r²SCAN run on Zr3Mn8Al in P3m1 finished: density ρ = 6.47 g/cm³, signed distance to the hull of all other phases (positive above) = 41 meV per atom, cohesive energy of the solid = 4.03 eV atom⁻¹, total DOS at the Fermi energy = 0.66 per eV per atom
r²SCAN run on Na2ZnP2O7 in P21/c finished: bulk modulus = 34 GPa
r²SCAN run on Ti5Mn4In in P4/mmm, No. 123 (remark: the magnetic order is undecided) finished: maximum local moment m_max = 2.43 μ_B, magnetization = 0.17 T, modulus of the electron spin polarization P(E_F) = 52 %
r²SCAN run on Heusler CuAuZn2, neutral Zn vacancy (VZn), Zn-rich growth conditions finished: formation energy = 0.4 eV
r²SCAN run on BaMgPF in P4/nmm, No. 129 finished: bulk modulus = 52 GPa
r²SCAN run on pseudowollastonite-type SrGeO3 in C2/c finished: V/N = 16 Å^3/atom [experiment: volume = 15.91 Å³/atom (293 K, diffraction)]
PBEsol run on Ta3AlC2 in P63/mmc, No. 194 finished: V/N = 13 Å^3/atom [experiment: volume = 13.32 Å³/atom (293 K, diffraction)]
r²SCAN run on SmCo2Si2 in I4/mmm, No. 139 finished: shear modulus μ = 104 GPa, E = 253 GPa
r²SCAN+rVV10 run on Co2(HPO2S)(HPO3)·2H2O in Pca21, No. 29 finished: bulk modulus = 45 GPa
r²SCAN run on (100)-oriented calcium bismuth tantalate surface in Cmc21, No. 36 finished: E_surf = 0.8 J/m^2
G0W0 with spin-orbit coupling run on Mg16In7SbP8N32 in Cm, No. 8 finished: theoretical E_gap = 2.2 eV
r²SCAN run on dirhodium trioxide(II) finished: net magnetization = 0.0 μ_B/atom